With PBEsol, we obtain for Al3CoRh2Hf3 (P-62m, hexagonal) a cell volume per atom of 16.2 Å^3/atom.
Calculations on C2H8ClN5O (P-1, triclinic) (at 2 GPa) with B3PW91 yield a computed VBM–CBM gap of 6.09 eV.
Calculations on Ga3InN3Sb (Cm, monoclinic) with r²SCAN yield a cell volume per atom of 18.7 Å^3/atom.
Calculations on Hf2PbBaO6 (Pmm2, orthorhombic) with SevenNet-l3i5 (machine-learned potential) yield a B0 of 143 GPa.
With HSE06, we obtain for SnFeMnV (F-43m, cubic) (remark: doubtful) a computed minimum direct band gap of 1.578 eV.
Calculations on CdHgSSe (P3m1) (-0.8% biaxial strain in the (0001) plane) with Stillinger-Weber (force field) yield a lowest ω_opt(Γ) (< 0 if imaginary) of 67.93 cm-1.
Calculations on C29H23OP (Cc) (at 1 GPa) with MS-B86bl yield a computed minimum direct band gap of 3.652 eV.
Calculations on KNaTa2O6 (Amm2) (at 5 GPa) with PBEsol yield a cell volume per atom of 12.2 Å^3/atom.
With LDA, we obtain for Ir2VTa3 (Fmm2, orthorhombic) a D(E) averaged from about 0.2 eV below to about 0.2 eV above EF of 0.934 states/eV per atom.
With PBEsol, we obtain for GeSnSTe (P21/m, monoclinic) a ΔEf of -0.26 eV per atom.
Calculations on CSe2 (Pnma, orthorhombic) with HSE06 (remark: doubtful: it includes the strain energy of another functional's geometry) yield a ΔEf of 0.72 eV per atom.
Calculations on Zn6NiIrBa2 (R-3m, rhombohedral) (-1% uniaxial strain along [1-100]) with PBEsol yield a D(E) averaged from about 0.2 eV below to about 0.2 eV above EF of 0.448 states/eV per atom, an E_strain of 0.264 meV atom⁻¹ and a σ (uniaxial, tension positive) of -0.403 GPa.
Experimentally, unstrained TeO2 (P41212) has a volume of 14.66 Å³/atom (diffraction). Calculations on paratellurite (TeO2) (+3% biaxial strain in the (001) plane) with PET-OMat-S (machine-learned potential) yield a cell volume per atom of 16.6 Å^3/atom.
Calculations on Cr3Ba6O14 (P3, trigonal) with PBEsol yield a net magnetization of 0.09 μ_B/atom.
With PBEsol, we obtain for InLi2Pr (Fm-3m, cubic) a ρ_calc of 5.356 g cm⁻³, an average distance from each atom to its closest neighbor of 3.005 Å, a unit-cell parameter a of 6.941 Å and a ⟨d⟩ from the Li site to its 8 NNs of 3.005 Å.
Calculations on Mg2Cu (Fm-3m) with r²SCAN yield a D(E) averaged from about 0.2 eV below to about 0.2 eV above EF of 0.448 states/eV per atom, a mean Fermi speed of 9.892 10⁵ m/s, a polycrystalline shear modulus in the Voigt-Reuss-Hill approximation of 13.46 GPa, a Hill Young's modulus EH of 37.00 GPa, an elastic constant C11 of 80.21 GPa and an elastic constant C12 of 33.83 GPa.
Calculations on GeH3Cl (Cmc21, orthorhombic) with HSE06+D3 yield a cell volume per atom of 17.0 Å^3/atom.
With HSE06, we obtain for CrMgRbCl6 (P312, trigonal) (spins alternating (0001) planes) a net magnetization of 0.00 μ_B/atom.
Calculations on Ni5Mg (P-62m, hexagonal) with MACE-MPA-0 (machine-learned potential) yield a polycrystalline shear modulus in the Voigt-Reuss-Hill approximation of 56.02 GPa, a Hill Young's modulus EH of 144.8 GPa, an elastic constant C11 of 166.3 GPa, an elastic constant C12 of 62.02 GPa, an elastic constant C13 of 88.91 GPa and an elastic constant C33 of 280.0 GPa.
When unstrained TiSr2O4 (I4/mmm) is measured, the highest zone-centre phonon is 578 cm⁻¹ (powder, Raman). Calculations on Ruddlesden-Popper TiSr2O4 (I4/mmm, tetragonal) (+0.5% biaxial strain in the (001) plane) with PBEsol (remark: without LO-TO splitting) yield a highest optical phonon frequency at Γ of 561 cm-1.
Calculations on ZnCaTeSO8 (P3m1, trigonal) with r²SCAN (remark: doubtful) yield a hole effective mass (harmonic mean over directions) of 3.163 m₀.
Calculations on GeTeS4 (P2/m, monoclinic) with LDA yield a computed VBM–CBM gap of 0.00 eV.
With TPSSh, we obtain for PtSn2S3Se3 (P3m1, trigonal) (-1% uniaxial strain along [1-100]) a computed VBM–CBM gap of 0.87 eV.
With PBEsol+D3(BJ), we obtain for C6H12N3OP (R3m) (at 4 GPa) a hole effective mass (harmonic mean over directions) of 1.775 m₀.